Within r²SCAN, rhombohedral CaFe2HfO6 (calcium iron hafnium oxide) [#146] (remark: not the ground state) is found to have a net spin moment of 1.00 μ_B/atom.
Within r2SCAN+D3(BJ), orthorhombic copper(II) metasilicate (CuSiO3) [#51] ((001) plane strained biaxially by -0.5%) (remark: not the ground state) is found to have a net spin moment of 0.20 μ_B/atom.
Within PBEsol, tetragonal intermetallic MoCo4 [#87] is found to have a net spin moment of 0.69 μ_B/atom.
Within LDA, VS2 [R3m] (-3.6% uniaxial strain along [1-100], other dimensions held) is found to have a net spin moment of 0.00 μ_B/atom.
trigonal cesium hexachloroplutonate(IV) (Cs2PuCl6) [#164] was studied in HISS, where its net spin moment equals 0.44 μ_B/atom.
tetragonal intermetallic GdIr2Ga2 [#139] ([001] axis strained uniaxially by +2%) was studied in r²SCAN, where its net spin moment equals 1.45 μ_B/atom.
Within BLYP, tetragonal intermetallic Ti3Cu4 [#139] is found to have a net spin moment of 0.05 μ_B/atom.
cubic vanadium(IV) oxide (VO2) [#225] was studied in LDA, where its net spin moment equals 0.33 μ_B/atom.
Within r2SCAN+SOC, cubic dicobalt silicide (Co2Si) [#225] (remark: doubtful) is found to have a net spin moment of 0.27 μ_B/atom.
Within HSE06, tetragonal LaCo2Si2 (lanthanum cobalt silicide) [#139] (lattice parameters set to LaOs2Si2 values) is found to have a net spin moment of 0.65 μ_B/atom.
hexagonal NiGaO3 (nickel gallium oxide) [#194] ((11-20) plane strained biaxially by +1%) was studied in r²SCAN, where its net spin moment equals 0.20 μ_B/atom.
Experimentally, MnNi2Sb (Fm-3m) has a saturation moment per atom of 0.925 μB (low-temperature magnetization). Within LDA (VWN), L21 MnNi2Sb is found to have a net spin moment of 0.97 μ_B/atom.